With PBE, we obtain for Li₃In (space group I4/mmm, #139) (P = 6 GPa) an electronic DOS in a window of about ±0.2 eV centered on the Fermi energy of 0.349 states/eV per atom and a mean magnitude of the group velocity on the Fermi surface of 9.162 10⁵ m/s. Calculations on SrVMn₂O₇ (space group Pmmn, #59) with r²SCAN yield a max. atomic spin moment ms of 2.650 Bohr magnetons. Calculations on ordered Hf₀.₅Ti₀.₅S₂ (space group P-3m1, #164) with HSEsol yield a theoretical Eg of 0.83 eV. Calculations on Pb₂HfRuO₆ (space group P4/mmm, #123) with PBE yield a net spin moment of 0.20 Bohr magnetons per atom. Calculations on Cs₂WI₆ (space group Fm-3m, #225) with MACE-MPA-0 (machine-learned potential) yield a polycrystalline longitudinal elastic wave velocity vl of 1.367 km s⁻¹, a S-wave velocity of the polycrystalline material of 0.693 km s⁻¹ and a Debye temperature from elastic wave velocities of 64.18 K. With PET-MAD-S 1.6 (machine-learned potential), we obtain for YSc₂InN₄ (space group P2/m, #10) (+0.5% strain applied along the [001] axis) a volume of 12.5 Å3/atom. Calculations on MnZnO₂ (space group P3m1, #156) (biaxial ε∥ = +1.5%, (0001) plane) with PBEsol yield an a of 3.339 angstrom, a c-axis length of 5.230 angstrom, a mass density of 5.008 g/cc, an average nearest-neighbor distance of 2.004 angstrom, a shortest Mn–neighbor distance in the first coordination shell of 2.032 angstrom and a distance from manganese to the furthest atom in its first coordination sphere of 2.036 angstrom. With GFN1-xTB (tight binding), we obtain for MnP-type NiSi (space group Pnma, #62) (remark: doubtful: it relaxed to a cell whose proportions differ from the given one's by over 8%) a volume of 13.9 Å3/atom. In the lab, it shows a volume of 12.15 Å³/atom (diffraction). With r²SCAN, we obtain for Hf₂Nb₂N₃ (space group R3m, #160) an electronic DOS in a window of about ±0.2 eV centered on the Fermi energy of 0.444 states/eV per atom. Calculations on alpha-quartz SiO₂ (+1.5% strain applied along the [0001] axis) with PBEsol (remark: without LO-TO splitting) yield a maximum zone-center phonon frequency (no LO-TO splitting) of 1144 cm⁻¹. Measurements on unstrained SiO2 (P3221) find a highest zone-centre phonon of 1157 cm⁻¹ (1.5 K, infrared reflectivity fit). With MACE-MPA-0+D3(BJ) (machine-learned potential), we obtain for ordered MoS₁.₇₅Se₀.₂₅ (space group Cm, #8) a volume of 18.0 Å3/atom. With HSE06@PBE, we obtain for SnZnO₂ (space group R3m, #160) a theoretical min. direct gap of 1.991 eV.